Compound & Space group & Case & Theory & Remark & Result & expt. \\
\hline
calcium niobium sulfide (CaNb2S6) & C2/m, #12 & -3% [100] uniaxial strain & DFT (PBEsol) & - & E_strained − E_unstrained 2.742 meV atom⁻¹; applied uniaxial stress (σ > 0 for tension) -1.160 GPa & - \\
manganese boride (MnB4) & Pnnm, #58 & - & r2SCAN+rVV10 & - & calculated band gap 0.00 eV & - \\
Mg2Cd3AgCu2 & C222 & - & HSE06 hybrid DFT & - & near-Fermi-level density of states (DOS, window half-width ≈ 0.2 eV) 0.224 states/eV per atom & - \\
strontium hafnium lead oxide (SrHfPb2O6) & F-43m, #216 & - & r2SCAN meta-GGA & - & optical absorption threshold at 10 per micron 3.941 eV; reflectivity at 589 nm 16.64 %; real part of the complex refractive index at 589 nm 2.378; optical extinction coefficient at a wavelength of 589 nm 0.000; real part of the complex refractive index at 193 nm 1.919; optical extinction coefficient at a wavelength of 193 nm 0.955 & - \\
barium iridium zinc oxide (Ba2IrZnO6) & Fm-3m, #225 & - & DFT-LDA & - & net magnetization 0.21 μ_B/atom & - \\
C2H8N4O3 & P21/c, #14 & - & r2SCAN+D3(BJ) & - & average volume per atom 8.3 Å3/atom & volume = 8.65 Å³/atom (293 K, diffraction) \\
defect chalcopyrite CoGa2S4 & - & uud state & PBE0 & - & calculated band gap 3.53 eV & - \\
Cd3Zn3Se5Te & P3m1, #156 & +0.8% (0001) biaxial strain & HSE06 hybrid DFT & - & average volume per atom 27.3 Å3/atom & - \\
strontium iridium silicide (SrIr2Si2) & I4/mmm, #139 & -3% [100] uniaxial strain & r2SCAN meta-GGA & - & average volume per atom 17.7 Å3/atom & - \\
ZrV2WN2 & Pmma & - & r2SCAN meta-GGA & - & calculated band gap 0.00 eV & - \\
Pb4MgSeTe4 & I4/mmm & - & SevenNet-l3i5 (machine-learned potential) & - & ΔE_f -0.49 eV per atom & - \\
intermetallic NaBaCdBi & P4/nmm, #129 & - & DFT-LDA & - & calculated band gap 0.00 eV & - \\
intermetallic TaPt6Sn & P4/mmm, #123 & - & HSE06 hybrid DFT & without LO-TO splitting & ω_max(Γ) 177 1/cm & - \\
Hf3Se5Te & R3, #146 & - & r2SCAN+D3(BJ) & - & reciprocal of the direction-averaged inverse hole effective mass 0.258 m_e & - \\
Zr3S3Se2Te & P3m1 & - & DFT-LDA & - & near-Fermi-level density of states (DOS, window half-width ≈ 0.2 eV) 0.196 states/eV per atom & - \\
C16H22N2O4S & P1, #1 & under an applied pressure of 4 GPa & r2SCAN+D3(BJ) & - & average volume per atom 7.6 Å3/atom & C16H22N2O4S (P1) at ambient pressure: volume = 9.77 Å³/atom (173 K, diffraction) \\
hafnium selenide (HfSe2) & Pa-3, #205 & - & r2SCAN+D3(BJ) & - & transverse wave speed c_T in a polycrystalline solid 2.238 km/s; Debye temperature from elastic wave velocities 261.2 K & - \\
Mn3GaVSe8 & R3m & -1% biaxial strain in the (0001) plane & HSE06 hybrid DFT & doubtful & calculated band gap 0.00 eV & - \\
ordered AlP0.5As0.5 & R3m, #160 & - & r2SCAN meta-GGA & doubtful & m_e* 0.32 m_e & - \\
lead nickel chloride (PbNi2Cl6) & P-31m, #162 & - & HSE06 hybrid DFT & - & maximum spin magnetic moment on a single atom 1.659 μ_B & - \\
HfZrO4 & P21/c & - & DFT (PBEsol) & - & lowest zone-center optical phonon frequency (negative if imaginary) 87.46 1/cm; relative permittivity ε_r (electronic contribution, averaged over directions) 4.939; static refractive index n(0) averaged over directions 2.222 & - \\
barium magnesium molybdenum oxide (Ba2MgMoO6) & Fm-3m, #225 & - & HSE06 hybrid DFT & - & calculated min. direct gap 3.618 eV; median photon energy of the optical transitions 9.846 eV & band gap = 2.7 eV (powder, diffuse reflectance) \\
ordered Mg0.25Zn0.75S0.75Te0.25 & P3m1, #156 & under +4.5% shear between [0001] and [1-100] & r2SCAN meta-GGA & - & calculated band gap 0.85 eV & - \\
calcium tin sulfide (CaSnS2) & P4/mmm, #123 & - & vdW-DF-cx & - & ΔE_f -1.54 eV per atom & - \\
Ca3GeO5 & I4/mcm, #140 & - & HSE06 hybrid DFT & - & calculated min. direct gap 4.580 eV & - \\
cubic SrFeO3 & - & FM configuration & MS-B86bl & - & net magnetization 0.74 μ_B/atom & SrFeO3 (Pm-3m): saturation moment per atom = 0.7 μB (in a saturating field, 4 K, pulsed-field magnetization along [111]) \\
hexagonal Gd2O3 & - & - & HSE06+BSE & doubtful: the k-points may have missed a band edge, or a crossing of bands & optical gap (lowest bright exciton) 5.280 eV & - \\
intermetallic FeRuCo16 & C2/m, #12 & - & MACE-MPA-0 (machine-learned potential) & - & average volume per atom 11.2 Å3/atom & - \\
beryllium mercury telluride (BeHg4Te5) & I-4, #82 & +2.4% (001) biaxial strain & optPBE-vdW & - & E_strained − E_unstrained 4.209 meV atom⁻¹; avg. in-plane stress (+ = tension) 0.827 GPa & - \\
intermetallic RuNiCo4 & C2/m, #12 & in the RuIrCo4 lattice & HSE06 hybrid DFT & - & calculated band gap 0.00 eV & - \\
Li2ZnGeS4 & Aem2 & - & SevenNet-l3i5+D3(BJ) (machine-learned potential) & - & transverse wave speed c_T in a polycrystalline solid 2.474 km/s; Debye temperature from elastic wave velocities 307.2 K & - \\
yttrium zinc tin oxide (Y2ZnSnO6) & C2/m, #12 & - & DFT (PBEsol) & - & median photon energy of the optical transitions 8.040 eV & - \\